Calculated properties

compound & space group & case & method & ΔHf [eV/atom] & experiment \\
\hline
MnVO4 & P-421m, no. 113 & - & r2SCAN meta-GGA & -2.3 & - \\
Tl2Au4Se3 & Pmmn, no. 59 & - & DFT (PBE) & -0.2 & - \\
Sr2FeIrO6 & I4/mmm, no. 139 & - & r2SCAN meta-GGA & -2.1 & - \\
ScAlC & P4/nmm, no. 129 & - & r2SCAN meta-GGA & -0.5 & - \\
xenotime-type LuPO4 & - & - & r2SCAN meta-GGA & -3.3 & formation enthalpy -1956 kJ/mol (powder, 298.15 K, oxide-melt solution calorimetry) \\
Rb2NiS2 & Immm, no. 71 & - & r2SCAN meta-GGA & -1.0 & - \\
GdPd3H & P4mm, no. 99 & - & r2SCAN meta-GGA & -0.7 & - \\
Na4LiF5 & R-3m & - & r2SCAN meta-GGA & -3.0 & - \\
MgCdSiS4 & I-4 & - & r2SCAN meta-GGA & -1.0 & - \\
MnCrWO6 & P42nm, no. 102 & - & r²SCAN+U & -2.2 & - \\
Sr2Sb2Te & I4/mmm, no. 139 & - & r2SCAN meta-GGA & -1.2 & - \\
Be3Sc2O3(BO3)2 & P3, no. 143 & - & r2SCAN meta-GGA & -3.0 & - \\
BeAlBO4 & I212121 & - & r2SCAN meta-GGA & -2.8 & - \\
Na3NiO4 & Pmn21, no. 31 & - & r²SCAN+U & -1.1 & - \\
NaBaYWO6 & F-43m, no. 216 & - & HSE06 hybrid DFT & -2.7 & - \\
HfFe4Si2 & Pnnm, no. 58 & - & r2SCAN meta-GGA & -0.4 & - \\
CeRu4Al3 & Im-3m, no. 229 & - & r2SCAN meta-GGA & -0.6 & - \\
V2O2F & I4/mmm, no. 139 & - & r²SCAN+rVV10 & -2.7 & - \\
Cs3YF6 & I4/mmm, no. 139 & - & r2SCAN meta-GGA & -3.5 & - \\
TaRe3 & Pm-3m, no. 221 & spin polarization neglected & r2SCAN meta-GGA & 0.1 & - \\
Mg2PtO4 & Imma, no. 74 & - & r2SCAN meta-GGA & -2.0 & - \\
BaV2ReO8 & P-3m1, no. 164 & - & r2SCAN meta-GGA & -2.5 & - \\
NaBiHf2O6 & Amm2, no. 38 & - & HSE06 hybrid DFT & -2.7 & - \\
RbInH2 & Pmma, no. 51 & - & r2SCAN meta-GGA & -0.2 & - \\
AlSbO4 & I41md & - & r²SCAN+rVV10 & -2.4 & - \\
BeAl2VO6 & P-1 & - & r²SCAN+U & -3.0 & - \\
V15Bi & Pm-3m, no. 221 & - & DFT (PBEsol) & 0.1 & - \\
Gd2Cu2InH2 & P4/mbm, no. 127 & - & r2SCAN meta-GGA & -0.5 & - \\
La3Pt2Sn3 & Cmcm, no. 63 & - & DFT (PBE) & -1.0 & - \\
Ba(OH)2·H2O & Pmc21, no. 26 & - & r²SCAN+rVV10 & -1.7 & Ba(OH)2(H2O) (phase not stated): formation enthalpy -299 kcal/mol (298 K) \\
Li2MnAuF8 & P-1, no. 2 & - & r²SCAN+U+rVV10 & -2.4 & - \\
Cu2MgSiTe4 & P-42m, no. 111 & - & HSEsol & -0.4 & - \\